| Crystal | Symmetry | System | Theory | Result | experimental value |
|---|---|---|---|---|---|
| NbCl2BrI | Immm | - | r2SCAN+D3(BJ) | lattice parameter a 7.358 Å; cell parameter along the b axis 8.125 Å; c-axis length 9.649 Å | - |
| LaGe2TaO8 | I-4 | - | r2SCAN | lattice parameter a 4.930 Å; c-axis length 11.16 Å | - |
| BaYMnS4 | P21/m | - | PBEsol | lattice parameter a 6.457 Å; cell parameter along the b axis 6.104 Å; c-axis length 8.453 Å | - |
| PdTl2F6 | Fm-3m | - | PBEsol | lattice parameter a 8.530 Å | - |
| Sr3Ca2Sb3 | P63/mcm | Ba substituting for Ca, 1 in 8 | r2SCAN | lattice parameter a 9.468 Å; c-axis length 7.232 Å; average distance from the dopant site to its 14 nearest neighbors 3.776 Å; lattice volume change on a per-atom basis 2.150 % | - |
| beta-Ti3Au | Pm-3n | molybdenum replacing gold (Mo_Au), on 1 of 8 sublattice sites | r2SCAN | lattice parameter a 5.087 Å; average distance from the dopant site to its 12 nearest neighbors 2.814 Å; lattice volume change on a per-atom basis 0.154 % | - |
| TaNb2VN4 | P-6m2 | Cr substituting for V, 1 in 4 | r2SCAN | lattice parameter a 2.903 Å; c-axis length 11.26 Å; average distance from the dopant site to its 6 nearest neighbors 2.112 Å; lattice volume change on a per-atom basis -0.297 % | - |
| YMnPt6 | P4/mmm | silver replacing platinum (Ag_Pt) (next to 4 Mn and 8 Pt), on 1 of 24 sublattice sites | r2SCAN | lattice parameter a 4.018 Å; c-axis length 8.019 Å; average distance from the dopant site to its 12 nearest neighbors 2.805 Å; lattice volume change on a per-atom basis 0.439 % | - |
| PbCO2Cl | C2/m | - | HSE06 | lattice parameter a 6.040 Å; cell parameter along the b axis 5.987 Å; c-axis length 9.619 Å; mass density 5.501 g/cm3; average nearest-neighbor distance 1.810 Å; conventional-cell β 95.68 deg | a = 5.941, b = 5.871, c = 9.421 Å (powder X-ray diffraction, on the paper's own axes) |
| HC2N3 | Cmc21 | - | PBEsol | lattice parameter a 7.620 Å; cell parameter along the b axis 4.474 Å; c-axis length 4.026 Å | a = 7.618, b = 4.483, c = 4.038 Å (powder, synchrotron X-ray diffraction, on the paper's own axes) |
| CsRbY2Se4 | P-6m2 | - | HSE06 | lattice parameter a 4.231 Å; c-axis length 16.29 Å; mass density 4.681 g/cm3; average nearest-neighbor distance 3.048 Å; minimum interatomic distance 2.894 Å | - |
| PtPd3Bi8 | R-3 | silver replacing bismuth (Ag_Bi) (next to 1 Bi and 3 Pd), on 1 of 16 sublattice sites | r2SCAN | lattice parameter a 9.575 Å; c-axis length 11.61 Å; average distance from the dopant site to its 4 nearest neighbors 2.829 Å; lattice volume change on a per-atom basis -1.151 % | - |